Q: What does HSE06 give for trigonal ScVBr6 (P-31m)?
A: The largest local spin magnetic moment μ_spin is 1.881 μB.

Task: estimate the PBE0 result for Na6NAs (P-6m2).
Answer: computed bandgap 0.41 eV

Q: What does PET-MAD-S 1.6 (machine-learned potential) give for K2LiVS4 (Fddd) (-1% biaxial strain in the (001) plane)?
A: The atomic volume is 25.4 Å^3/atom.

Q: What does SCAN give for half-Heusler MnPdSb (opposite spins on successive (001) layers)?
A: The magnetic moment per atom is 0.00 μ_B/atom.
Experimentally, MnPdSb (F-43m) has a net moment of 1.32 μB/atom.

Task: estimate the PET-OMAD-S (machine-learned potential) result for tetragonal MoGaAs (I4mm) ((110) plane strained biaxially by -1.6%).
Answer: strain energy 10.14 meV atom⁻¹ and ⟨σ∥⟩ (tension positive) -7.081 GPa

Q: What does PBE give for rhombohedral Ru4Ge3Si (R3)?
A: The unit-cell parameter a is 6.892 Å, the lattice parameter c is 8.333 Å, the crystallographic density Dx is 9.450 g/cm³ and the ⟨dNN⟩ is 2.444 Å.

Q: What does PBEsol give for monoclinic InGaO3 (Cm) (+2% [010] uniaxial strain)?
A: The directionally averaged hole effective mass (harmonic mean) is 1.971 mₑ, the strain energy is 3.048 meV atom⁻¹ and the axial stress under uniaxial loading (tensile positive) is 4.051 GPa.

Q: What does PBE give for parascandolaite (potassium magnesium fluoride) ((001) plane strained biaxially by +3.6%)?
A: The strain energy is 11.97 meV atom⁻¹ and the ⟨σ∥⟩ (tension positive) is 4.142 GPa.

Task: estimate the rSCAN result for Ta (Im-3m).
Answer: atomic volume 18.1 Å^3/atom
When it is measured, the volume is 18.01 Å³/atom (diffraction).

Q: What does PBEsol give for tetragonal K2TaNbO6 (P4/mmm) ((110) plane strained biaxially by -0.5%)?
A: The out-of-plane strain normal to (110) is 0.338 %.

Q: What does PBEsol give for orthorhombic NbW4 (Fmmm) (-2% [010] uniaxial strain)?
A: The atomic volume is 15.9 Å^3/atom.

Q: What does PBEsol give for IrCuAl2 (P63mc) (+2.4% uniaxial strain along [1-100])?
A: The near-Fermi-level density of states (DOS, window half-width ≈ 0.2 eV) is 0.418 states/eV per atom, the strain energy is 5.221 meV atom⁻¹ and the axial stress under uniaxial loading (tensile positive) is 4.690 GPa.

Task: estimate the SevenNet-0 (machine-learned potential) result for trigonal Li2PbMgP2O8 (P-3).
Answer: incompressibility 84 GPa

Q: What does PET-OMAD-S (machine-learned potential) give for hexagonal Ta2NbN3 (P-6) ((10-10) plane strained biaxially by -1%)?
A: The atomic volume is 11.1 Å^3/atom.

Task: estimate the PBE result for defect chalcopyrite zinc gallium selenide ((001) plane strained biaxially by +2%).
Answer: low-frequency dielectric constant 11.2

Task: estimate the PBE result for Fe8Co5Ni3 (P2/m) (+0.8% biaxial strain in the (001) plane).
Answer: magnetic moment per atom 2.04 μ_B/atom